How well do first-principles methods describe EuBr3·6H2O (P2/c)?

### Volume
| source | value | notes |
|---|---|---|
| r2SCAN+rVV10 | 12.19 Å³/atom | calculated |
| experiment | 12.55 Å³/atom | 293 K, diffraction |